DFT results

* RuAl2 in Fddd: HSE06 calculated widest DOS gap near the Fermi level EF 0.608 eV, calculated occupied-unoccupied gap 0.608 eV [observed: band gap = 0.3 eV (polycrystal, 95% dense, Arrhenius fit of resistivity above 500 K)]
* ScPt2Si2 in P4/nmm, (1 0 0) slab, 9.7 Å film: r²SCAN average distance from each atom to its closest neighbor 2.485 Å, slab thickness between the outermost nuclei 8.511 Å, shortest interatomic distance 2.314 Å
* CsYIn2Br6 in R3: HSE06 calculated widest DOS gap near the Fermi level EF 3.876 eV, calculated occupied-unoccupied gap 3.876 eV
* WMoIrRh in Pmmm, neutral Ir vacancy, 32-atom cell: r2SCAN+SOC DOS within ~0.4 eV of EF 0.620 states/eV per atom
* Ba3Zr2PbO9 in P-3m1, Ta_Zr, 1 in 6: r²SCAN (remark: doubtful: the moment doesn't fit the electron count, so bands are partly filled on this k-mesh) total spin magnetic moment of the cell 0.852 μB, maximum site-projected spin moment 0.063 μB
* MgCd2ZnO4 in C2/m, (0 1 0) slab, 7.9 Å film: HSE06 IP 5.28 eV
* Cr3Au5 in Cmmm: PBEsol+DMFT (remark: not the ground state) largest long-lived d-shell local moment in the paramagnetic state 4.495 μB, instantaneous d-shell moment (maximum over sites) 4.556 μB
* InAlSb2 in R3m, Va_In^{0} (site 2 of 2), 32-atom cell, from the pure elements: vdW-DF2 (remark: doubtful: it includes the strain energy of another functional's geometry) ΔEf 0.22 eV
* Al4Hf2ZrC6 in R3m, Pb substituting for Al (site 3 of 4), 1 in 16: HSE06 substitution energy 3.64 eV
* Hf2TiInN in P4/mmm, W substituting for Ti, 1 in 6: r²SCAN substitution energy 1.71 eV
* PbTe2 in Pa-3, Va_Te^{0}, 24-atom cell, Pb-rich: LDA ΔEf 0.68 eV
* VPt8 in I4/mmm: OFR2 DOS within ~0.4 eV of EF 1.014 states/eV per atom
* CdHg3Te4 in I-42m, Va_Hg^{0} (site 1 of 2), 32-atom cell, from the pure elements: PBEsol (remark: doubtful) ΔEf 1.47 eV
* Sr2PbSnO6 in P2_1/c, (0 1 0) slab, 8.8 Å film: HISS EA 4.65 eV
* Ta3NbO8F4 in Pmm2: SevenNet-0 (machine-learned potential) formation energy from the elements -2.95 eV per atom
* CsAuClF2 in C2/m: SCAN+rVV10 calculated minimum direct band gap 1.739 eV
* CaV2O5 in Pmmn: HSE06 (remark: not the ground state) calculated occupied-unoccupied gap 3.112 eV, maximum site-projected spin moment 0.787 μB
* Ag3AsO4 in P-43n: vdW-DF3-opt1 volume per atom 14.4 Å3/atom [observed: volume = 14.31 Å³/atom (diffraction)]
* Ta2WMo in F-43m, Va_W^{0}, 32-atom cell: rSCAN DOS within ~0.4 eV of EF 0.788 states/eV per atom
* TiS in P-6m2: r2SCAN+D3(BJ) DOS within ~0.4 eV of EF 0.257 states/eV per atom
* Pd4Ag5 in I4/mmm, Cd substituting for Ag (next to 6 Ag and 6 Pd), 1 in 15: HSE06 (remark: doubtful) DOS within ~0.4 eV of EF 0.227 states/eV per atom
* La2RhNiB2N2 in P-4m2: LDA (remark: doubtful: it includes the strain energy of another functional's geometry) formation energy from the elements -1.22 eV per atom
* Pt2CuAl in P4/mmm, Au substituting for Cu, 1 in 8: HSE06 substitution energy 0.85 eV
* AgInSnTe4 in I-4, S substituting for Te, 1 in 20: HSE06 calculated widest DOS gap near the Fermi level EF 1.431 eV, calculated occupied-unoccupied gap 1.431 eV
* InGaF6 in P-31c, Va_In^{0}, 48-atom cell, from the pure elements: PET-OMat-S (machine-learned potential) ΔEf 12.70 eV
* Li4Si2Se3S3 in P1: r²SCAN isotropic shear modulus μ (Hill approximation) 15.77 GPa, Hill-averaged Young's modulus 41.22 GPa, highest Gamma-point phonon wavenumber of the calculated cell 560.4 cm^-1, enthalpy of mixing ΔH_mix from the Cmc21 end members Li2SiS3 and Li2SiSe3 7.209 meV per atom, Voigt-Reuss-Hill Poisson ratio ν_VRH 0.307, polycrystalline longitudinal sound velocity 4.576 km s⁻¹
* Sc4Ga2CN in P-3m1, neutral Sc vacancy (next to 3 C), 32-atom cell: r²SCAN DOS within ~0.4 eV of EF 0.544 states/eV per atom
* MgMnF4 in C2/c, (0 1 0) slab, 10.8 Å film: HISS maximum site-projected spin moment 4.467 μB
* BaAl2S4 in P4/nbm: HSE06 lattice constant a 7.812 Å, unit cell dimension c 5.913 Å
* Pd2ZnIn2, (100) film, about 10 Å thick (on the ordered crystal's own axes), with Sn for the outermost In: HSE06 electron work function 4.68 eV
* HfMn2O3 in P-62c: r2SCAN+rVV10 net magnetic moment μ 1.34 μB per atom
* Ta2Co3Si in P63/mmc, Sb substituting for Si, 1 in 6: HSE06 DOS within ~0.4 eV of EF 0.549 states/eV per atom